Crystal  Space group  System  Functional  Remark  Result  experiment
Al4PtAu  Cccm  -  PET-OMat-S (machine-learned potential)  -  volume 17.1 Å³/atom  -
Zn3CdTe4  Amm2  -  HSE06@PBE  -  calculated band gap 1.63 eV  -
rutile-type IrO2  -  +2% uniaxial strain along [001]  DFT (LDA)  -  lowest optical phonon at the zone centre (negative if imaginary) 171.3 cm⁻¹  -
PtIn4  Im-3m  -  DFT-PBEsol  -  density 8.778 g/cm³; mean distance to the nearest neighbour 2.719 Å; lattice constant a 6.279 Å; mean distance from the In site to its 2 nearest neighbours 2.719 Å  -
Mn3Cd3O8  C2/m  -0.75% uniaxial strain along [010]  DFT-PBEsol  -  magnetic moment 0.71 μB/atom  -
HgSr  Pm-3m  -  DFT-PBEsol  doubtful  volume 30.5 Å³/atom  volume 30.93 Å³/atom (diffraction)
Ga2InN3  I-4m2  +2% biaxial strain in the (001) plane  DFT-PBEsol  -  strain normal to the (001) plane -2.358 %  -
SnGeSb4Te8  R-3m  at 3 GPa  rev-vdW-DF2  -  lattice constant a 4.247 Å; lattice constant c 80.23 Å; density 6.753 g/cm³; mean distance to the nearest neighbour 3.005 Å; shortest distance from Ge to its first shell of neighbours 2.952 Å; longest distance from Ge to its first shell of neighbours 2.952 Å  -
In2ZnO4  Pnma  +1.2% uniaxial strain along [100]  DFT-PBEsol  -  calculated band gap 0.63 eV  -
AgO  P4_2/mmc  +1.5% biaxial strain in the (001) plane  DFT (r2SCAN)  -  volume 14.7 Å³/atom  unstrained AgO (C2/c): volume 13.33 Å³/atom (diffraction)
rock-salt TiN  Fm-3m  +0.75% biaxial strain in the (001) plane  MEAM (force field)  -  lowest optical phonon at the zone centre (negative if imaginary) 453.1 cm⁻¹  -
NiCo2FeB2  Cm  -  PET-OMat-S (machine-learned potential)  -  bulk modulus 254 GPa  -
h-BN  P63/mmc  +3.38% shear strain between [1-100] and [11-20]  rev-vdW-DF2  -  lowest optical phonon at the zone centre (negative if imaginary) 33.31 cm⁻¹  -
NbK3O8  I-42m  -2% biaxial strain in the (110) plane  DFT-PBEsol  -  volume 14.6 Å³/atom  -
In4YN5  I4/mmm  -  DFT (r2SCAN)  -  calculated smallest direct gap 0.533 eV  -
WNbO4  P-6m2  +1.5% biaxial strain in the (0001) plane, other dimensions held  PBE+D3(BJ)  doubtful  energy relative to the unstrained cell 9.960 meV/atom  -